Task: estimate the PET-OMat-S (machine-learned potential) result for tetragonal LaPd4Ge2 in P4_2/mnm, No. 136.
Answer: atomic volume 18 A^3/atom

Task: estimate the MACE-MPA-0 (machine-learned potential) result for monoclinic Cu2SiS3.
Answer: atomic volume 18 A^3/atom

Task: estimate the r2SCAN meta-GGA result for monoclinic Ba4SnPbBi5 in Pm, No. 6.
Answer: atomic volume 39 A^3/atom

Q: What does PET-OMat-S (machine-learned potential) give for Ce3YAg8In4 in Pm-3m?
A: The atomic volume is 22 A^3/atom.

Q: What does GGA-PBEsol give for PdSe2 in Pa-3?
A: The atomic volume is 19 A^3/atom.
Experiment gives PdSe2 (Pbca) a volume of 21.20 Å³/atom (diffraction).

Q: What does GGA-PBEsol give for tetragonal Ti2NbCo in P4/mmm, No. 123?
A: The atomic volume is 15 A^3/atom.

Task: estimate the PET-OMat-S (machine-learned potential) result for orthorhombic VMoPt4 in Pmmm, No. 47.
Answer: atomic volume 15 A^3/atom

Task: estimate the PET-OMAD-S (machine-learned potential) result for orthorhombic Cu10Al3ZnGa2 in Amm2, No. 38 (remark: doubtful: it relaxed to a cell whose proportions differ from the given one's by over 8%).
Answer: atomic volume 12 A^3/atom